## Mg3 S5 Tm2 (space group R-3m, rhombohedral)
DFT-PBE results
K_0: 82 GPa

## rhombohedral Ni3C
DFT-r2SCAN results
ΔE_f: 0.08 eV atom⁻¹
measured: Ni3C (hexagonal, R-3c): formation enthalpy 36 kJ/mol (298 K)

## Lu3Pt4Ge4 (space group Immm)
DFT-r2SCAN results
net spin moment: 0.00 μB/atom

## Li4 O8 Ti3 (space group C2, monoclinic)
DFT-HSE06 results
calculated VBM–CBM gap: 4.56 eV

## Na1 O6 Se2 Tl3 (space group P-3m1, trigonal)
r2SCAN+rVV10 results
K_0: 39 GPa

## Ag1 P2 Rh1 S6 (space group P-31c, trigonal)
r2SCAN+rVV10 results
ΔE_f: -0.35 eV atom⁻¹

## HoWC2 (space group Pnma)
DFT-PBE results
ρ: 11.97 g/cm³
decomposition energy (negative if stable): 10 meV per atom
density of states at the Fermi energy: 0.30 per eV per atom

## Ge1 Li2 Mg1 O4 (space group Pc, monoclinic)
DFT-r2SCAN results
ΔE_f: -2.36 eV atom⁻¹

## Cu1 O3 Sr1 (space group Pm-3m, cubic)
DFT-r2SCAN results
remark: the magnetic order is undecided
maximum on-site magnetic moment: 0.12 Bohr magnetons
spontaneous magnetization: 0.07 T
absolute value of the spin polarization at E_F: 48 %
magnetic energy difference ΔE = E_other − E_FM (lowest-energy other order): 2.2 meV per magnetic atom

## ordered Cs0.5K0.5Sn (space group C2/c, monoclinic)
DFT-r2SCAN results
ρ: 3.74 g/cm³
decomposition energy (negative if stable): 24 meV per atom
atomisation energy per atom: 2.39 eV atom⁻¹

## Al1 Lu1 Se3 (space group Cmc2_1, orthorhombic)
r2SCAN+rVV10 results
ΔE_f: -1.53 eV atom⁻¹

## Cl1 Cu1 (space group Pnnm, orthorhombic)
r2SCAN+rVV10 results
volume: 18.6 Å³ per atom
measured: Cl1 Cu1 (P63mc): volume 21.25 Å³/atom (diffraction)

## Fe1 Ge1 H1 Mn2 O8 (space group Pm, monoclinic)
DFT-r2SCAN results
net spin moment: 0.00 μB/atom

## FeIr(BO3)2 (space group R-3)
r2SCAN+U results
ρ: 6.64 g/cm³
decomposition energy (negative if stable): 56 meV per atom

## In2 Mg1 Se4 (space group R-3m, rhombohedral)
r2SCAN+rVV10 results
ρ: 5.01 g/cm³
decomposition energy (negative if stable): -12 meV per atom
atomisation energy per atom: 3.47 eV atom⁻¹

## Ba1 Cl1 Sb1 Sr1 (space group Pnma, orthorhombic)
DFT-r2SCAN results
net spin moment: 0.00 μB/atom